DFT results

We ran PBEsol on the (001) surface of Pt2AuZn6 [C2/m] (15.7 Å film) and found that its theoretical band gap E_g is 0.0 eV.

When V7Ru5 [#65] is calculated with HISS, the theoretical band gap E_g is 0.0 eV.

When D1a WNi4 (101) (9.0 Å thick film) is calculated with PBEsol, the theoretical band gap E_g is 0.0 eV.

We ran HSE06 on SnSi5N8 [F-43m] and found that its theoretical band gap E_g is 4.7 eV.

We ran PBEsol on the (010) surface of InSbTe4 [C2/m] (6.5 Å film) (remark: doubtful: the gap is so narrow that the bands may be crossed or inverted) and found that its theoretical band gap E_g is 0.1 eV.

We ran HSE06 on the (001) surface of Sr2Pd [Pnma] (19.3 Å film) and found that its theoretical band gap E_g is 0.0 eV.

We ran PBEsol on Ba5AgZn4 [#123] and found that its theoretical band gap E_g is 0.0 eV.

Experiment gives bulk RbCaF3 (Pm-3m) a band gap of 10.9 eV. When rubidium calcium trifluoride (101) [#127] (14.5 Å thick film) is calculated with PBEsol+D3(BJ), the theoretical band gap E_g is 5.5 eV.

When SbS2 [#12] is calculated with r²SCAN+D4, the theoretical band gap E_g is 1.0 eV.

When B5N4P [#82] is calculated with HSEsol, the theoretical band gap E_g is 4.2 eV.

When the (110) surface of Ti4IrAu [P4/mmm] (8.6 Å film) is calculated with HSEsol, the theoretical band gap E_g is 0.0 eV.

We ran HSE06 on Na2PtS2 (100) [#36] (5.3 Å thick film) (remark: doubtful: the k-mesh, or the interpolation on it, may be too coarse) and found that its theoretical band gap E_g is 0.3 eV.

As measured, bulk LaNiBN (P4/nmm) has a band gap of 0 eV (a metal, no gap). When LaNiBN (100) [#129] (5.6 Å thick film) is calculated with WC, the theoretical band gap E_g is 0.0 eV.

When Ru2Co3Ni (11-20) [#156] (5.2 Å thick film) is calculated with HSE06, the theoretical band gap E_g is 0.0 eV.

We ran GAM on the (100) surface of RhCu2In [I-4m2] (5.8 Å film) and found that its theoretical band gap E_g is 0.0 eV.

When Y2Pt4InAl [#164] is calculated with r2SCAN, the theoretical band gap E_g is 0.0 eV.

We ran HSE06 on BiIn3Se6 (010) [#11] (4.1 Å thick film) and found that its theoretical band gap E_g is 2.3 eV.

We ran HSE06 on BaCaZnAs2 [Cmc21] and found that its theoretical band gap E_g is 1.1 eV.

We ran HSE06 on a (100) film of Sr2In2O5 (ca. 14 Å thick, in the ordered crystal's own setting, outermost Sr sites occupied by Pb) and found that its theoretical band gap E_g is 3.0 eV.

We ran HISS+SOC on Pd4Pt2Ge3 [Amm2] and found that its theoretical band gap E_g is 0.0 eV.

We ran HSE06 on GeSi3C3Sn (010) [#38] (10.3 Å thick film) and found that its theoretical band gap E_g is 0.0 eV.

When a sheet of InGaSe2 [C2/m] (1 layer) is calculated with r²SCAN+D4, the theoretical band gap E_g is 2.0 eV.

We ran HSE06 on GaAl2PSb2 (100) [#44] (4.2 Å thick film) and found that its theoretical band gap E_g is 2.2 eV.

We ran HSE03 on Mn2Zr2CGe2 (100) [#139] (7.6 Å thick film) and found that its theoretical band gap E_g is 0.0 eV.